Computed values

## BaPb(BO3)2 (R-3)
r2SCAN results
shear modulus G: 35 GPa
Young's modulus: 93 GPa

## SrPdTeO6 (P-31c), temperature: 600, bands: hse06, carriers: electrons, doping: 19
perturbation theory (r2SCAN) results
AMSET input high-frequency relative permittivity: 4.5

## 2H-copper scandium oxide, temperature: 300, bands: hse06, carriers: holes, doping: 19
strained cells' levels (r2SCAN, without spin-orbit coupling) results
valence-band deformation potential: 0.7 eV

## Sr2Hf7O16 (R-3)
r2SCAN results
E_form: -3.74 eV atom⁻¹

## BaCdPF (P4/nmm)
r2SCAN results
E_form: -2.03 eV atom⁻¹

## GeSb₂O₅ (Cmc2₁)
HSE06 results
magnetization M: 0.00 μ_B/atom

## CaLaGa₃S₇ (Cmm2), element: S
BSE on r2SCAN results
BSE depth of the lowest-energy S K-edge XAS peak below the CBM: -0.9 eV
S K-edge linear dichroism: 0.21 Mb

## trisodium phosphate (Na₃PO₄) (Pmn2₁)
an optimally tuned hybrid results
calculated band gap Eg: 8.60 eV

## CaY₂Te₄ (C2/m), temperature: 300
HSE06 results
lattice thermal conductivity along the most conductive direction at 300 K from the Boltzmann transport equation with HSE06: 3.81 W/(m K)
directionally averaged lattice thermal conductivity κL of the isotopically pure crystal at 300 K from the HSE06 phonon BTE: 2.70 W/(m K)
relative weight of the four-phonon channel in the scattering of phonons that carry heat, from HSE06-based Boltzmann transport at 300 K: 6.9 %
phonon mean free path at 50% cumulative lattice thermal conductivity at 300 K (BTE, HSE06): 26.8 nm
300 K lattice thermal conductivity (LTC) along a from the Peierls–Boltzmann equation using HSE06: 1.65 W/(m K)
κL along b at 300 K (BTE, HSE06): 3.81 W/(m K)

## cubic yttrium oxide (Ia3̄)
r2SCANh results
calculated minimum direct band gap: 5.52 eV
calculated density: 5.05 g/cc
energy relative to the most stable decomposition products: -570 meV atom⁻¹
experiment: band gap 5.5 eV (bixbyite), density 5 g/cm³ (cubic, theoretical density, X-ray and pycnometer)

## Nd₃AlO₆ (Cmc2₁)
r2SCAN, of the electrons alone, at long wavelengths results
birefringence: 0.021
refractive index: 1.965

## LaGa₂Al₂ (I4/mmm)
r2SCAN results
magnetization M: 0.00 μ_B/atom